DFT results

With SevenNet-0 (machine-learned potential), we obtain for rhombohedral Ti<sub>3</sub>Mo<sub>2</sub>Si<sub>2</sub>C<sub>7</sub> (space group R3m) an average volume per atom of 12.3 Å^3/atom.
Calculations on tetragonal hafnium tantalum tungsten silicide (Hf<sub>4</sub>TaW<sub>3</sub>Si<sub>4</sub>) (space group I-42m) ((001) biaxial strain, ε = -2.25%) with r2SCAN yield an average volume per atom of 16.4 Å^3/atom.
Calculations on Sc3HfZr2P6 (space group C2/m) with r2SCAN yield an average volume per atom of 18.5 Å^3/atom.
With HISS, we obtain for lanthanum ruthenium copper carbide (La2RuCuC) (space group P4/mmm) an average volume per atom of 21.7 Å^3/atom.
With r2SCAN, we obtain for SrCu2SiS4 (space group I-42m) an average volume per atom of 19.7 Å^3/atom.
With optPBE-vdW, we obtain for AlB2-type NbB<sub>2</sub> (space group P6/mmm) an average volume per atom of 9.4 Å^3/atom.
Calculations on hexagonal RuCu<sub>3</sub> intermetallic (space group P-6m2) with HISS+SOC yield an average volume per atom of 12.4 Å^3/atom.
With PET-OMat-S (machine-learned potential), we obtain for cubic V<sub>3</sub>CrRu<sub>4</sub> intermetallic (space group Im-3m) an average volume per atom of 13.5 Å^3/atom.
Calculations on trigonal lithium zirconium selenide (LiZrSe<sub>2</sub>) (space group P-3m1) (uniaxial strain ∥ [0001]: -0.75%) with HSEsol yield an average volume per atom of 19.3 Å^3/atom.
With rVV10, we obtain for SnBi4S7 (space group P-3m1) an average volume per atom of 26.6 Å^3/atom.
With PBEsol, we obtain for orthorhombic AlBNP (space group Pmc2<sub>1</sub>) ((100) biaxial strain, ε = -1.5%) an average volume per atom of 11.3 Å^3/atom.
Calculations on SrMg2As2 (space group I4/mmm) with PET-MAD-S 1.6 (machine-learned potential) yield an average volume per atom of 24.4 Å^3/atom.
Calculations on hexagonal InGaBP<sub>3</sub> (space group P6<sub>3</sub>mc) with r2SCAN yield an average volume per atom of 19.0 Å^3/atom.
With vdW-DF3-opt2, we obtain for tetragonal CaCuTeF (space group P4/nmm) ((001) biaxial strain, ε = -0.75%) an average volume per atom of 18.5 Å^3/atom.
With GFN1-xTB (tight binding), we obtain for rhombohedral Bi<sub>2</sub>Te<sub>3</sub> (space group R-3m) (at 6 GPa) an average volume per atom of 28.0 Å^3/atom. When Bi2Te3 (R-3m) at ambient pressure is measured, the volume is 33.87 Å³/atom (diffraction).
Calculations on tetragonal silver zinc gallium sulfide (AgZn<sub>2</sub>GaS<sub>4</sub>) (space group I-42m) with r2SCAN yield an average volume per atom of 20.5 Å^3/atom.